PET-OMat-S+D3(BJ) (machine-learned potential) predicts that Hg3 Se4 Te2 Zn3 (Cm) (at 1 GPa) has a lowest zone-center optical phonon frequency (negative if imaginary) of 13.33 cm⁻¹.

DFT (PBEsol) predicts that Cs1 Hg1 Na1 Te2 (I-4m2) has a bulk modulus B of 19 GPa.

In experiments on ZrNi2Si2 (I4/mmm), the volume is 13.61 Å³/atom (diffraction). r2SCAN+rVV10 gives ZrNi2Si2 (I4/mmm) a V/N of 13.5 Å^3/atom.

HSE06 hybrid DFT predicts that Bi1 Ga3 In3 P5 (Cm) has an electron effective mass of 0.07 m_e.

PET-OMat-S (machine-learned potential) predicts that Au1 Ba2 Co1 N1 (P4/mmm) has a G_VRH of 26.99 GPa, a VRH-averaged elastic modulus E of 70.68 GPa, a single-crystal elastic constant C11 of 103.3 GPa, a single-crystal elastic constant C12 of 30.59 GPa, a single-crystal elastic constant C13 of 23.93 GPa and a single-crystal elastic constant C33 of 217.0 GPa.

rev-vdW-DF2 predicts that galena (PbS) (Fm-3m) (+3% shear strain between [110] and [001]) has an elastic strain energy of 1.544 meV per atom and a shear stress τ of 0.605 GPa.

DFT (PBEsol) predicts that V3Co2Ir (C2/m) has a density of electronic states g(E) within roughly 0.2 eV on either side of the Fermi level of 1.134 states/eV per atom.

DFT (PBEsol) gives Hf2 Rh1 Zn1 (P4/mmm) a lowest zone-center optical phonon frequency (negative if imaginary) of 89.57 cm⁻¹.

HSE06 hybrid DFT predicts that BeZnPbTe3 (Cc) has a V/N of 30.3 Å^3/atom.

r2SCAN meta-GGA gives Sc4S4TeSe (C2/m) an electron effective mass of 0.75 m_e.

MACE-MPA-0 (machine-learned potential) predicts that Ir2 Mg2 Y1 (I4/mmm) has an E_form of -0.41 eV per atom.

DFT (PBEsol) gives Ti2Sn (I4/mmm) (+2.4% shear strain between [001] and [100]) a lowest zone-center optical phonon frequency (negative if imaginary) of 192.4 cm⁻¹.